{"formula": "Pb2HfRuO6", "sg": "Fm-3m", "xc": "MACE-MPA-0 (machine-learned potential)", "polycrystalline longitudinal elastic wave velocity v_l [km s⁻¹]": 5.070, "transverse elastic wave velocity in the polycrystal [km s⁻¹]": 2.547, "Debye temperature from elastic constants [K]": 356.7}
{"formula": "epsilon-FeSi", "sg": "P213", "lab value": "Debye temperature = 520 K", "xc": "PET-MAD-S 1.6 (machine-learned potential)", "polycrystalline longitudinal elastic wave velocity v_l [km s⁻¹]": 7.787, "transverse elastic wave velocity in the polycrystal [km s⁻¹]": 4.537, "Debye temperature from elastic constants [K]": 679.8}
{"formula": "cubic PbMoO3", "case": "keeping the BaMoO3 lattice", "xc": "PET-MAD-S 1.6 (machine-learned potential)", "polycrystalline longitudinal elastic wave velocity v_l [km s⁻¹]": 5.119, "transverse elastic wave velocity in the polycrystal [km s⁻¹]": 2.372, "Debye temperature from elastic constants [K]": 336.6}
{"formula": "rock-salt lanthanum monoxide", "lab value": "Debye temperature = 305 K (polycrystal, calorimetric, normal-state heat capacity)", "xc": "PET-MAD-S 1.6 (machine-learned potential)", "polycrystalline longitudinal elastic wave velocity v_l [km s⁻¹]": 5.114, "transverse elastic wave velocity in the polycrystal [km s⁻¹]": 2.887, "Debye temperature from elastic constants [K]": 371.3}
{"formula": "L12 YPt3", "sg": "Pm-3m", "xc": "SevenNet-0 (machine-learned potential)", "polycrystalline longitudinal elastic wave velocity v_l [km s⁻¹]": 3.801, "transverse elastic wave velocity in the polycrystal [km s⁻¹]": 1.676, "Debye temperature from elastic constants [K]": 216.6}
{"formula": "titanium mononitride (TiN)", "sg": "Fm-3m", "case": "keeping the ZrN lattice", "lab value": "unstrained TiN (B1, Fm-3m): Debye temperature = 636 K (calorimetric, computed per mole of metal atoms only, low-temperature specific heat)", "xc": "PET-OMAD-S (machine-learned potential)", "polycrystalline longitudinal elastic wave velocity v_l [km s⁻¹]": 7.027, "transverse elastic wave velocity in the polycrystal [km s⁻¹]": 4.369, "Debye temperature from elastic constants [K]": 630.1}
{"formula": "GaAs", "sg": "F-43m", "case": "on the lattice of GaP", "lab value": "unstrained GaAs (F-43m): longitudinal speed of sound = 5.15 km/s (acoustic velocity for backward Brillouin scattering), transverse speed of sound = 3.35 km/s (single crystal, 300 K, piezoelectrically active shear mode); unstrained GaAs (cubic, F-43m): Debye temperature = 344 K", "xc": "MACE-MPA-0+D3(BJ) (machine-learned potential)", "polycrystalline longitudinal elastic wave velocity v_l [km s⁻¹]": 5.242, "transverse elastic wave velocity in the polycrystal [km s⁻¹]": 2.390, "Debye temperature from elastic constants [K]": 294.4}
{"formula": "CoNiAl2", "sg": "Fm-3m", "xc": "EAM (force field)", "polycrystalline longitudinal elastic wave velocity v_l [km s⁻¹]": 5.317, "transverse elastic wave velocity in the polycrystal [km s⁻¹]": 2.236, "Debye temperature from elastic constants [K]": 318.6}
{"formula": "Sc3AlGe", "sg": "Pm-3m", "xc": "DFT-PBE", "polycrystalline longitudinal elastic wave velocity v_l [km s⁻¹]": 6.013, "transverse elastic wave velocity in the polycrystal [km s⁻¹]": 3.515, "Debye temperature from elastic constants [K]": 395.6}
{"formula": "Mg3Y2Bi4", "sg": "P-43m", "xc": "MACE-MPA-0 (machine-learned potential)", "polycrystalline longitudinal elastic wave velocity v_l [km s⁻¹]": 2.982, "transverse elastic wave velocity in the polycrystal [km s⁻¹]": 0.915, "Debye temperature from elastic constants [K]": 92.49}
{"formula": "HfNbFe4", "sg": "F-43m", "xc": "SevenNet-0 (machine-learned potential)", "polycrystalline longitudinal elastic wave velocity v_l [km s⁻¹]": 4.688, "transverse elastic wave velocity in the polycrystal [km s⁻¹]": 2.273, "Debye temperature from elastic constants [K]": 317.0}
{"formula": "beta-cuprous selenide", "xc": "DFT (LDA)", "polycrystalline longitudinal elastic wave velocity v_l [km s⁻¹]": 3.871}
{"formula": "Heusler AlTaRu2", "sg": "Fm-3m", "xc": "PET-OMAD-S (machine-learned potential)", "polycrystalline longitudinal elastic wave velocity v_l [km s⁻¹]": 5.905, "transverse elastic wave velocity in the polycrystal [km s⁻¹]": 3.345, "Debye temperature from elastic constants [K]": 456.1}
{"formula": "VRuSb", "sg": "F-43m", "case": "keeping the NbRuSb lattice", "xc": "r2SCAN+SOC", "polycrystalline longitudinal elastic wave velocity v_l [km s⁻¹]": 4.807, "transverse elastic wave velocity in the polycrystal [km s⁻¹]": 2.374, "Debye temperature from elastic constants [K]": 294.8}
{"formula": "CaNi2", "sg": "Fd-3m", "case": "on the lattice of CaPd2", "xc": "PET-OMat-S (machine-learned potential)", "polycrystalline longitudinal elastic wave velocity v_l [km s⁻¹]": 3.138, "transverse elastic wave velocity in the polycrystal [km s⁻¹]": 2.160, "Debye temperature from elastic constants [K]": 260.9}
{"formula": "zirconium dialuminide (ZrAl2)", "sg": "Fd-3m", "xc": "DFT-PBEsol", "remark": "doubtful: differences from other cells or methods may come from unequal k-meshes, smearings or other settings", "polycrystalline longitudinal elastic wave velocity v_l [km s⁻¹]": 7.353, "transverse elastic wave velocity in the polycrystal [km s⁻¹]": 4.589, "Debye temperature from elastic constants [K]": 581.5}